Compound & Space group & Method & Average volume per atom [Å³ per atom] & expt. \\
\hline
Ni$_2$Pd$_6$Te & Immm, No. 71 & r2SCAN meta-GGA & 15 & - \\
Rh2WO7 & P-1 & r2SCAN+rVV10 & 11 & - \\
IrTaNbO$_7$ & P2$_1$/c, No. 14 & r2SCAN+rVV10 & 11 & - \\
NiGe6 & I4/mmm & r2SCAN meta-GGA & 18 & - \\
La$_2$SiN$_2$S$_2$ & P2$_1$/c, No. 14 & r2SCAN+rVV10 & 21 & - \\
Co$_2$Sb$_2$Se$_5$ & P2$_1$/m, No. 11 & r2SCAN+rVV10 & 22 & - \\
Fe$_{21}$Al$_9$O$_{40}$ & C2, No. 5 & r2SCAN+U & 10 & - \\
CoBr2 & Ibam & r2SCAN+U & 33 & - \\
LiCo$_4$CuSi$_2$ & P4/mmm, No. 123 & r2SCAN meta-GGA & 10 & - \\
Hf4PtSi5 & Cm & r2SCAN meta-GGA & 16 & - \\
MnPd2Pt2 & C2/m & r2SCAN meta-GGA & 15 & - \\
Y$_2$MnBBi & P$\bar{1}$, No. 2 & r2SCAN+rVV10 & 23 & - \\
ScGa$_3$N$_4$ & Pmn2$_1$, No. 31 & r2SCAN meta-GGA & 12 & - \\
CoHfO$_3$ & P6$_3$cm, No. 185 & r2SCAN+U & 12 & - \\
TiMnAuP & P4/nmm, No. 129 & r2SCAN+rVV10 & 14 & - \\
α-Fe2O3 & R-3c & r2SCANh & 10 & volume 10.06 Å³/atom (diffraction) \\